## Na2Al(OH)4Cl [#129]
DFT (r2SCAN) results
pressure coefficient of the band gap dE_g/dP: 84.6 meV/GPa
computed band-gap deformation potential dE_g/d ln V: -2.96 eV
computed hydrostatic deformation potential of the lowest direct gap (dE/d ln V): -2.96 eV
bulk modulus −V(∂P/∂V): 35.1 GPa

## V5Se2S6 [C2/m]
DFT (r2SCAN) results
pressure coefficient of the band gap dE_g/dP: -4.6 meV/GPa
computed band-gap deformation potential dE_g/d ln V: 0.32 eV
computed hydrostatic deformation potential of the lowest direct gap (dE/d ln V): 0.05 eV
slope of ln(magnetic moment) vs. ln(volume): 0.32
bulk modulus −V(∂P/∂V): 69.2 GPa

## MnV2S4 [#12]
DFT (r2SCAN) results
pressure coefficient of the band gap dE_g/dP: -8.2 meV/GPa
computed band-gap deformation potential dE_g/d ln V: 0.60 eV
computed hydrostatic deformation potential of the lowest direct gap (dE/d ln V): 0.71 eV
slope of ln(magnetic moment) vs. ln(volume): 0.49
bulk modulus −V(∂P/∂V): 73.7 GPa

## La2MnTiS6 [P21/c]
DFT (r2SCAN) results
pressure coefficient of the band gap dE_g/dP: -26.4 meV/GPa
computed band-gap deformation potential dE_g/d ln V: 2.02 eV
computed hydrostatic deformation potential of the lowest direct gap (dE/d ln V): 1.79 eV
slope of ln(magnetic moment) vs. ln(volume): 0.15
bulk modulus −V(∂P/∂V): 76.7 GPa

## Na2MnRh2S6 [C2/m]
DFT (r2SCAN) results
pressure coefficient of the band gap dE_g/dP: 26.0 meV/GPa
computed band-gap deformation potential dE_g/d ln V: -1.27 eV
computed hydrostatic deformation potential of the lowest direct gap (dE/d ln V): -1.19 eV
slope of ln(magnetic moment) vs. ln(volume): 0.42
bulk modulus −V(∂P/∂V): 49.0 GPa

## Ba2CuZnO4 [P4/mmm]
DFT (r2SCAN) results
pressure coefficient of the band gap dE_g/dP: 6.3 meV/GPa
computed band-gap deformation potential dE_g/d ln V: -0.45 eV
computed hydrostatic deformation potential of the lowest direct gap (dE/d ln V): -0.53 eV
slope of ln(magnetic moment) vs. ln(volume): 0.14
bulk modulus −V(∂P/∂V): 72.4 GPa

## Sc2SnS4 [Cmcm]
DFT (r2SCAN) results
pressure coefficient of the band gap dE_g/dP: -75.9 meV/GPa
computed band-gap deformation potential dE_g/d ln V: 4.74 eV
computed hydrostatic deformation potential of the lowest direct gap (dE/d ln V): 3.91 eV
bulk modulus −V(∂P/∂V): 62.5 GPa

## AcHIBr [#160]
r2SCAN+rVV10 results
pressure coefficient of the band gap dE_g/dP: -60.9 meV/GPa
computed band-gap deformation potential dE_g/d ln V: 1.18 eV
computed hydrostatic deformation potential of the lowest direct gap (dE/d ln V): 1.49 eV
bulk modulus −V(∂P/∂V): 19.3 GPa

## BaCo2F6 [#162]
r2SCAN+U results
pressure coefficient of the band gap dE_g/dP: -17.2 meV/GPa
computed band-gap deformation potential dE_g/d ln V: 1.18 eV
computed hydrostatic deformation potential of the lowest direct gap (dE/d ln V): 0.79 eV
slope of ln(magnetic moment) vs. ln(volume): 0.00
bulk modulus −V(∂P/∂V): 68.6 GPa

## 1212-type TlBa2YCu2O7
DFT (r2SCAN) results
pressure coefficient of the band gap dE_g/dP: 1.6 meV/GPa
computed band-gap deformation potential dE_g/d ln V: -0.18 eV
computed hydrostatic deformation potential of the lowest direct gap (dE/d ln V): -2.43 eV
slope of ln(magnetic moment) vs. ln(volume): 0.12
bulk modulus −V(∂P/∂V): 111 GPa

## YHf2F11 [Ibam]
DFT (r2SCAN) results
pressure coefficient of the band gap dE_g/dP: 29.8 meV/GPa
computed band-gap deformation potential dE_g/d ln V: -2.88 eV
bulk modulus −V(∂P/∂V): 96.9 GPa

## Ga7Se10 [R32]
r2SCAN+rVV10 results
pressure coefficient of the band gap dE_g/dP: 81.7 meV/GPa
computed band-gap deformation potential dE_g/d ln V: -2.37 eV
computed hydrostatic deformation potential of the lowest direct gap (dE/d ln V): -2.25 eV
bulk modulus −V(∂P/∂V): 29.0 GPa

## InSnF3 [#8]
r2SCAN+rVV10 results
pressure coefficient of the band gap dE_g/dP: -216 meV/GPa
computed band-gap deformation potential dE_g/d ln V: 1.98 eV
computed hydrostatic deformation potential of the lowest direct gap (dE/d ln V): 0.59 eV
bulk modulus −V(∂P/∂V): 9.2 GPa

## TlCuHfSe3 [#63]
DFT (r2SCAN) results
pressure coefficient of the band gap dE_g/dP: 1.5 meV/GPa
computed band-gap deformation potential dE_g/d ln V: -0.06 eV
computed hydrostatic deformation potential of the lowest direct gap (dE/d ln V): -0.02 eV
bulk modulus −V(∂P/∂V): 39.0 GPa

## Cu3Ga3Te4Se2 [#9]
r2SCAN+rVV10 results
pressure coefficient of the band gap dE_g/dP: 61.4 meV/GPa
computed band-gap deformation potential dE_g/d ln V: -3.80 eV
computed hydrostatic deformation potential of the lowest direct gap (dE/d ln V): -3.80 eV
bulk modulus −V(∂P/∂V): 61.8 GPa

## CrPSe2S2 [#12]
r2SCAN+rVV10 results
pressure coefficient of the band gap dE_g/dP: -72.9 meV/GPa
computed band-gap deformation potential dE_g/d ln V: 1.68 eV
computed hydrostatic deformation potential of the lowest direct gap (dE/d ln V): 1.68 eV
slope of ln(magnetic moment) vs. ln(volume): 0.14
bulk modulus −V(∂P/∂V): 23.0 GPa

## NiMn(PO4)2 [#11]
r2SCAN+U results
pressure coefficient of the band gap dE_g/dP: 35.2 meV/GPa
computed band-gap deformation potential dE_g/d ln V: -2.91 eV
computed hydrostatic deformation potential of the lowest direct gap (dE/d ln V): -1.30 eV
slope of ln(magnetic moment) vs. ln(volume): 0.31
bulk modulus −V(∂P/∂V): 82.6 GPa

## V3O5F3 [Cc]
r2SCAN+U results
pressure coefficient of the band gap dE_g/dP: -10.9 meV/GPa
computed band-gap deformation potential dE_g/d ln V: 0.68 eV
computed hydrostatic deformation potential of the lowest direct gap (dE/d ln V): 0.19 eV
slope of ln(magnetic moment) vs. ln(volume): -0.23
bulk modulus −V(∂P/∂V): 62.4 GPa

## beta-CrO(OH) [#31]
r2SCAN+U results
pressure coefficient of the band gap dE_g/dP: 10.8 meV/GPa
computed band-gap deformation potential dE_g/d ln V: -1.96 eV
computed hydrostatic deformation potential of the lowest direct gap (dE/d ln V): -2.12 eV
slope of ln(magnetic moment) vs. ln(volume): 0.17
bulk modulus −V(∂P/∂V): 181 GPa
experiment: bulk modulus 191 GPa (300 K, synchrotron X-ray diffraction to 6.2 GPa)

## CaLaFeSbO6 [#1]
r2SCAN+U results
pressure coefficient of the band gap dE_g/dP: 11.8 meV/GPa
computed band-gap deformation potential dE_g/d ln V: -1.73 eV
computed hydrostatic deformation potential of the lowest direct gap (dE/d ln V): -1.73 eV
slope of ln(magnetic moment) vs. ln(volume): 0.03
bulk modulus −V(∂P/∂V): 146 GPa

## Sr4Hf3O10 [#139]
DFT (r2SCAN) results
pressure coefficient of the band gap dE_g/dP: 10.4 meV/GPa
computed band-gap deformation potential dE_g/d ln V: -1.60 eV
computed hydrostatic deformation potential of the lowest direct gap (dE/d ln V): -0.08 eV
bulk modulus −V(∂P/∂V): 153 GPa

## NdTaO4 [#13]
DFT (r2SCAN) results
remark: 4f levels left out
pressure coefficient of the band gap dE_g/dP: 8.0 meV/GPa
computed band-gap deformation potential dE_g/d ln V: -1.25 eV
computed hydrostatic deformation potential of the lowest direct gap (dE/d ln V): -2.48 eV
bulk modulus −V(∂P/∂V): 156 GPa

## ZnGeSe2 [#160]
r2SCAN+rVV10 results
pressure coefficient of the band gap dE_g/dP: -35.1 meV/GPa
computed band-gap deformation potential dE_g/d ln V: 1.69 eV
computed hydrostatic deformation potential of the lowest direct gap (dE/d ln V): 0.73 eV
bulk modulus −V(∂P/∂V): 48.2 GPa

## wurtz-stannite Ag2CdGeS4
DFT (r2SCAN) results
pressure coefficient of the band gap dE_g/dP: 39.4 meV/GPa
computed band-gap deformation potential dE_g/d ln V: -2.30 eV
computed hydrostatic deformation potential of the lowest direct gap (dE/d ln V): -2.30 eV
bulk modulus −V(∂P/∂V): 58.4 GPa

## C8H8N4O2S [#9]
r2SCAN+rVV10 results
pressure coefficient of the band gap dE_g/dP: -236 meV/GPa
computed band-gap deformation potential dE_g/d ln V: 1.64 eV
computed hydrostatic deformation potential of the lowest direct gap (dE/d ln V): 1.72 eV
bulk modulus −V(∂P/∂V): 6.9 GPa

## SrAg2Te2 [#164]
r2SCAN+rVV10 results
pressure coefficient of the band gap dE_g/dP: 46.9 meV/GPa
computed band-gap deformation potential dE_g/d ln V: -2.17 eV
computed hydrostatic deformation potential of the lowest direct gap (dE/d ln V): -2.17 eV
bulk modulus −V(∂P/∂V): 46.3 GPa

## K5CuSb2 [#166]
r2SCAN+rVV10 results
pressure coefficient of the band gap dE_g/dP: 208 meV/GPa
computed band-gap deformation potential dE_g/d ln V: -3.86 eV
computed hydrostatic deformation potential of the lowest direct gap (dE/d ln V): -4.14 eV
bulk modulus −V(∂P/∂V): 18.5 GPa

## HgZn3Te4 [#31]
r2SCAN+rVV10 results
pressure coefficient of the band gap dE_g/dP: 80.6 meV/GPa
computed band-gap deformation potential dE_g/d ln V: -4.01 eV
computed hydrostatic deformation potential of the lowest direct gap (dE/d ln V): -4.01 eV
bulk modulus −V(∂P/∂V): 49.7 GPa

## Sr2OI2 [#72]
r2SCAN+rVV10 results
pressure coefficient of the band gap dE_g/dP: -143 meV/GPa
computed band-gap deformation potential dE_g/d ln V: 4.13 eV
computed hydrostatic deformation potential of the lowest direct gap (dE/d ln V): 4.02 eV
bulk modulus −V(∂P/∂V): 28.9 GPa

## Rb2HgTe [#225]
r2SCAN+rVV10 results
pressure coefficient of the band gap dE_g/dP: -1.0 meV/GPa
computed band-gap deformation potential dE_g/d ln V: 0.02 eV
computed hydrostatic deformation potential of the lowest direct gap (dE/d ln V): -1.23 eV
bulk modulus −V(∂P/∂V): 17.1 GPa

## BaTiS3 [#11]
r2SCAN+rVV10 results
pressure coefficient of the band gap dE_g/dP: -80.2 meV/GPa
computed band-gap deformation potential dE_g/d ln V: 2.63 eV
computed hydrostatic deformation potential of the lowest direct gap (dE/d ln V): 1.47 eV
bulk modulus −V(∂P/∂V): 32.8 GPa
experiment: BaTiS3 (P63/mmc): bulk modulus 55.4 GPa (powder, synchrotron XRD in a diamond anvil cell)

## Ni2ScTaO6 [#146]
r2SCAN+U results
pressure coefficient of the band gap dE_g/dP: -2.3 meV/GPa
computed band-gap deformation potential dE_g/d ln V: 0.43 eV
computed hydrostatic deformation potential of the lowest direct gap (dE/d ln V): 0.19 eV
slope of ln(magnetic moment) vs. ln(volume): 0.10
bulk modulus −V(∂P/∂V): 192 GPa